Calculated properties

At the r2SCAN level, orthorhombic Pb2SnSe2Te (space group Immm) shows an atomic volume of 30.4 Å³/atom.
At the vdW-DF-cx level, K2Cd2OSe2 (space group C2/m) (+3% biaxial strain in the (010) plane) shows an atomic volume of 26.1 Å³/atom.
At the LDA level, orthorhombic AlInAsBi (space group Pmm2) shows an atomic volume of 29.2 Å³/atom.
At the SevenNet-l3i5 (machine-learned potential) level, monoclinic Sc3Se2P2 (space group C2/m) shows an atomic volume of 21.9 Å³/atom.
According to PET-OMat-S (machine-learned potential), IrRh2Ga3 (space group P4/mmm) has an atomic volume of 14.1 Å³/atom.
At the PBEsol level, fcc Cu (ε_[001] = +2%, uniaxial) shows an atomic volume of 11.3 Å³/atom. As measured, unstrained Cu (Fm-3m) has a volume of 11.81 Å³/atom (diffraction).
According to optPBE-vdW, rhombohedral KNaBa2Br6 (space group R3) ((0001) biaxial strain, ε = -0.75%) has an atomic volume of 39.7 Å³/atom.
According to r2SCAN, hexagonal Sn2CGe (space group P6_3mc) ((10-10) biaxial strain, ε = -2.4%) has an atomic volume of 21.4 Å³/atom.
At the PBEsol+U level, AgCuGa2O4 (space group P-6m2) (at 4.5 GPa) shows an atomic volume of 11.1 Å³/atom.
According to r2SCAN, hexagonal NaAlPH (space group P6_3mc) has an atomic volume of 17.3 Å³/atom.
According to MS0, monoclinic La2YFe3Si6 (space group C2/m) has an atomic volume of 17.4 Å³/atom.
At the LDA level, tetragonal RuNi3Si2 (space group P4mm) shows an atomic volume of 11.3 Å³/atom.
At the r2SCAN+D3(BJ) level, SbSeCl (space group C2/m) (+3% biaxial strain in the (100) plane) shows an atomic volume of 28.5 Å³/atom.
According to r2SCAN, orthorhombic CdHgZn2S4 (space group Amm2) has an atomic volume of 22.4 Å³/atom.
At the r2SCAN level, cubic Mg6TiO8 (space group Fm-3m) (ε_[001] = -0.75%, uniaxial) shows an atomic volume of 9.9 Å³/atom.
According to PET-MAD-S 1.6 (machine-learned potential), CoSb3 skutterudite (at p = 0.5 GPa) has an atomic volume of 23.1 Å³/atom. Experiment gives CoSb3 (Im-3) at ambient pressure a volume of 23.05 Å³/atom (diffraction).
According to r2SCAN+SOC, Cu2TlAlSe2S2 (space group P1) has an atomic volume of 21.8 Å³/atom.
According to LDA, monoclinic BaBiAs (space group P2_1/m) has an atomic volume of 31.8 Å³/atom.
According to PBEsol, GeSi4 (space group I-4m2) has an atomic volume of 20.5 Å³/atom.
According to PET-OMat-S (machine-learned potential), orthorhombic Al3As2Sb (space group Imm2) ((010) biaxial strain, ε = +4.5%) has an atomic volume of 27.4 Å³/atom.
At the mBEEF level, rhombohedral LaZnAuAg (space group R3m) shows an atomic volume of 22.3 Å³/atom.
According to HSE06, tetragonal NbZrN (space group P4/nmm) has an atomic volume of 14.7 Å³/atom.
At the BEEF-vdW level, Zn6S3Se2Te (space group P-4m2) shows an atomic volume of 23.2 Å³/atom.
At the r2SCAN+SOC level, Mg2Pb2SnS5 (space group R3m) shows an atomic volume of 22.6 Å³/atom.
According to HSE06, cubic Ba3Sr (space group Pm-3m) has an atomic volume of 66.1 Å³/atom.
According to r2SCAN+rVV10+SOC, orthorhombic BaSrSc4In2Ga2 (space group Amm2) has an atomic volume of 27.8 Å³/atom.
At the PBEsol level, KRhSe2 (space group R-3m) shows an atomic volume of 22.2 Å³/atom.
At the r2SCAN level, cubic Na3BiS4 (space group I-43m) shows an atomic volume of 23.4 Å³/atom.
According to SevenNet-0 (machine-learned potential), tetragonal BaFeRhP2 (space group I-4m2) has an atomic volume of 19.4 Å³/atom.
According to PET-OMat-S+D3(BJ) (machine-learned potential), Mg4S2SeTe (space group Amm2) has an atomic volume of 25.5 Å³/atom.
According to PET-OMAD-S (machine-learned potential), CsTiO6Cl (space group P312) (-2.4% biaxial strain in the (0001) plane) has an atomic volume of 14.6 Å³/atom.
According to r2SCAN, orthorhombic Ag2GaAlO4 (space group Pnnm) has an atomic volume of 11.5 Å³/atom.